Calculated properties

compound & symmetry & method & result & measured \\
\hline
AlSI & P2$_{1}$/c & r2SCAN & incompressibility 12 GPa & - \\
BaYSi$_{4}$N$_{7}$ & P6$_{3}$mc & r²SCAN+rVV10 & volume 12.0 Å3/atom & volume 11.84 Å³/atom (diffraction) \\